Computed values

## LiMgNb2B6 (R3m, rhombohedral), no spin
DFT-r2SCAN results
ΔH_f: -0.55 eV/atom

## Na2(N3)I (P21/c)
DFT-r2SCAN results
ΔH_f: -0.56 eV/atom

## Sc3Hf6Os3PtSi (P6_3/mmc, hexagonal)
DFT-r2SCAN results
ΔH_f: -0.62 eV/atom

## Li5VF8 (Cmmm)
r2SCAN+U results
ΔH_f: -3.15 eV/atom

## Re5FeB2 (Amm2, orthorhombic)
DFT-r2SCAN results
ΔH_f: -0.17 eV/atom

## Lu2Ge2O7 (C2/m, monoclinic)
DFT-PBE results
ΔH_f: -2.55 eV/atom

## RhO(OH) (P21/m)
DFT-r2SCAN results
ΔH_f: -0.98 eV/atom

## La5Au2Sn (I4/mcm, tetragonal)
DFT-PBE results
ΔH_f: -0.64 eV/atom

## ScMnSi (P-62m)
DFT-PBE results
ΔH_f: -0.61 eV/atom

## WOs2Rh2 (P6_3/mmc, hexagonal)
DFT-r2SCAN results
ΔH_f: -0.02 eV/atom

## RbMoN2 (R-3m)
DFT-PBE results
ΔH_f: -0.04 eV/atom

## cubic perovskite BaZrO3
DFT-r2SCAN results
ΔH_f: -3.60 eV/atom
measured: formation enthalpy = -1779.5 kJ/mol (298 K)

## V7O3 (C2/m, monoclinic), no spin
DFT-r2SCAN results
ΔH_f: -1.27 eV/atom

## LuIn (Pm-3m)
DFT-r2SCAN results
ΔH_f: -0.47 eV/atom

## BaP2 (C2/c, monoclinic)
r2SCAN+rVV10 results
ΔH_f: -0.99 eV/atom

## La2InGa2 (Immm, orthorhombic)
DFT-r2SCAN results
ΔH_f: -0.66 eV/atom

## Hf4OsIr3 (Im-3m, cubic)
DFT-r2SCAN results
ΔH_f: -0.88 eV/atom

## La4OsI5 (C2/m)
r2SCAN+rVV10 results
ΔH_f: -1.36 eV/atom

## Pr2MgO4 (Cmce)
DFT-r2SCAN results
ΔH_f: -3.38 eV/atom

## Hf2Ni4Be13 (C2/m, monoclinic)
DFT-r2SCAN results
ΔH_f: -0.34 eV/atom

## Ag2BaGeSe4 (I222, orthorhombic)
r2SCAN+rVV10 results
ΔH_f: -0.84 eV/atom

## Pt2SiS4 (P4/nmm, tetragonal)
r2SCAN+rVV10 results
ΔH_f: -0.44 eV/atom

## LaCO (C2/m)
vdW-DF3-opt2 results
ΔH_f: -2.04 eV/atom
measured: formation enthalpy = -1339 kJ/mol for La2O2C2 (CO equilibrium pressure over La2O3 + C)

## Ca3MoAs3 (R-3)
DFT-r2SCAN results
ΔH_f: -1.03 eV/atom